Within LDA, Y2IrI2 (P-3m1) is found to have a volume of 29.1 Å3/atom.
Within r²SCAN+rVV10, Cs2BaO2 (Pbcn) is found to have a volume of 27.5 Å3/atom.
Within r²SCAN+rVV10, RbCaH3 (Pm-3m) is found to have a volume of 18.1 Å3/atom. Measurements on it find a volume of 18.80 Å³/atom (diffraction).
Ti3Ni3Sb4 (I-43d) was studied in r²SCAN, where its volume equals 17.4 Å3/atom.
KMo3Te3 (P6_3/m) was studied in r²SCAN+rVV10, where its volume equals 26.4 Å3/atom.
Within HSE, RbBiOSe (P4/nmm) is found to have a volume of 30.1 Å3/atom.
LiCuC4O4 (I-4) was studied in r²SCAN, where its volume equals 13.6 Å3/atom.
TiV4B4P3 (P-6m2) was studied in r²SCAN+rVV10, where its volume equals 10.5 Å3/atom.
ScAlCl6 (R3) was studied in r²SCAN+rVV10, where its volume equals 23.8 Å3/atom.
Within r²SCAN+rVV10, Ga4SeS3 (P3m1) is found to have a volume of 22.3 Å3/atom.
sodium tetrafluoroborate (NaBF4) (F-43m) was studied in r²SCAN, where its volume equals 14.2 Å3/atom. In the lab, NaBF4 (Cmcm) shows a volume of 12.11 Å³/atom (diffraction).
BeNiF6 (R-3) was studied in r²SCAN, where its volume equals 9.2 Å3/atom.
RhReSb2Te2 (P2_1) was studied in r²SCAN, where its volume equals 23.0 Å3/atom.
double perovskite Ba2ScSbO6 was studied in r²SCAN+rVV10, where its volume equals 13.8 Å3/atom.
Within GGA-PBEsol, ThAgTl (P6_3mc) is found to have a volume of 24.8 Å3/atom.
Within GGA-PBEsol, CaNiGeH (P4/nmm) is found to have a volume of 14.7 Å3/atom. Measurements on CaNiGeH (P4/nmm) find a volume of 15.52 Å³/atom (diffraction).